Computed values

Formula  Space group  System  experimental value  Functional  Remark  Result
TaNb2N3  P-3m1  -  -  revPBE  -  near-Fermi-level density of states (DOS, window half-width ≈ 0.2 eV) 0.453 states/eV per atom
In2CeAs2  P-3m1, trigonal  -  -  DFT-PBE  doubtful  near-Fermi-level density of states (DOS, window half-width ≈ 0.2 eV) 1.698 states/eV per atom
B2 RuSi  -  -3% strain applied along the [001] axis  -  RPBE  doubtful  near-Fermi-level density of states (DOS, window half-width ≈ 0.2 eV) 0.132 states/eV per atom
Pt3Cd  Pm-3m, cubic  -  -  RPBE  -  near-Fermi-level density of states (DOS, window half-width ≈ 0.2 eV) 0.959 states/eV per atom; average vF 4.069 10⁵ m/s
CaHgBi  F-43m, cubic  -  -  DFT-PBEsol  -  near-Fermi-level density of states (DOS, window half-width ≈ 0.2 eV) 0.672 states/eV per atom; average vF 4.922 10⁵ m/s
monoclinic CuF2  P21/c, monoclinic  -3% strain applied along the [001] axis  CuF2 (P21/c): ordered moment = 0.75 μB (for Cu, at 1.9 K, by neutron diffraction, on a powder)  DFT-PBE  not the ground state; doubtful  near-Fermi-level density of states (DOS, window half-width ≈ 0.2 eV) 0.201 states/eV per atom; spin polarization around the Fermi energy -28.40 %; maximum site-projected spin moment 0.716 μB; strain-induced change in total energy 2.569 meV atom⁻¹; uniaxial stress σ (positive in tension) -2.158 GPa
PdNiIn3  P3m1, trigonal  -0.75% strain applied along the [11-20] axis  -  WC  -  near-Fermi-level density of states (DOS, window half-width ≈ 0.2 eV) 0.305 states/eV per atom
ZrWGe  Ima2  -  -  DFT-PBE  -  near-Fermi-level density of states (DOS, window half-width ≈ 0.2 eV) 0.536 states/eV per atom
CoPtNi  P3m1  -  -  r2SCAN+rVV10  -  near-Fermi-level density of states (DOS, window half-width ≈ 0.2 eV) 0.977 states/eV per atom; average vF 3.794 10⁵ m/s; spin polarization around the Fermi energy -69.20 %; maximum site-projected spin moment 2.013 μB
LaCoPtSi2  I-4m2, tetragonal  with the lattice vectors of LaCoCuSi2  -  DFT-PBEsol  -  near-Fermi-level density of states (DOS, window half-width ≈ 0.2 eV) 0.554 states/eV per atom; spin polarization around the Fermi energy 8.30 %; maximum site-projected spin moment 0.846 μB
Ru2MoNi  P2/m  -  -  WC  -  near-Fermi-level density of states (DOS, window half-width ≈ 0.2 eV) 1.188 states/eV per atom; average vF 2.835 10⁵ m/s
MgAgAs-type LuAuSn  -  at 1 gigapascals  -  PBE+SOC  -  near-Fermi-level density of states (DOS, window half-width ≈ 0.2 eV) 0.091 states/eV per atom
SnZrS2Se2  P3m1, trigonal  -  -  TPSS  -  near-Fermi-level density of states (DOS, window half-width ≈ 0.2 eV) 0.349 states/eV per atom
AlSb  Cmcm, orthorhombic  uniaxial strain ∥ [010]: +3%, transverse dimensions constant  -  revPBE  -  near-Fermi-level density of states (DOS, window half-width ≈ 0.2 eV) 0.424 states/eV per atom; uniaxial stress σ (positive in tension) 0.907 GPa
Fe2Pt3AuNi2  Pmm2, orthorhombic  -  -  DFT-PBE  -  near-Fermi-level density of states (DOS, window half-width ≈ 0.2 eV) 0.895 states/eV per atom; spin polarization around the Fermi energy -59.38 %; maximum site-projected spin moment 3.155 μB
NbN  Fm-3m  at 7.5 GPa  -  optB88-vdW  doubtful  near-Fermi-level density of states (DOS, window half-width ≈ 0.2 eV) 0.454 states/eV per atom
CsMoO3  Pm-3m, cubic  with the lattice vectors of CsMoF3  -  DFT-PBE  -  near-Fermi-level density of states (DOS, window half-width ≈ 0.2 eV) 0.314 states/eV per atom; maximum site-projected spin moment 0.000 μB
δ2-MoN  -  -1.2% strain applied along the [0001] axis  -  DFT-PBEsol  -  near-Fermi-level density of states (DOS, window half-width ≈ 0.2 eV) 0.445 states/eV per atom; average vF 7.145 10⁵ m/s; strain-induced change in total energy 3.077 meV atom⁻¹; uniaxial stress σ (positive in tension) -8.339 GPa
TiTaSiGe  Cm  +3.6% shear strain between [001] and [010]  -  DFT-PBE  -  near-Fermi-level density of states (DOS, window half-width ≈ 0.2 eV) 0.499 states/eV per atom; average vF 4.352 10⁵ m/s; strain-induced change in total energy 3.623 meV atom⁻¹; shear stress 1.942 GPa
Cr4GaSiC2  P-6m2, hexagonal  -  -  DFT (LDA)  -  near-Fermi-level density of states (DOS, window half-width ≈ 0.2 eV) 0.836 states/eV per atom
TiPtS2Se2  P3m1, trigonal  -  -  DFT (LDA)  -  near-Fermi-level density of states (DOS, window half-width ≈ 0.2 eV) 0.374 states/eV per atom
Mo4CoPtNi2  P4/mmm, tetragonal  with the lattice vectors of Fe4CoPtNi2  -  vdW-DF  -  near-Fermi-level density of states (DOS, window half-width ≈ 0.2 eV) 0.828 states/eV per atom
SnWS4  Cm, monoclinic  -  -  r2SCAN+rVV10  -  near-Fermi-level density of states (DOS, window half-width ≈ 0.2 eV) 0.285 states/eV per atom
Se  R-3m, rhombohedral  at 1 gigapascals  -  PBE+D3(BJ)  -  near-Fermi-level density of states (DOS, window half-width ≈ 0.2 eV) 0.470 states/eV per atom; average vF 16.50 10⁵ m/s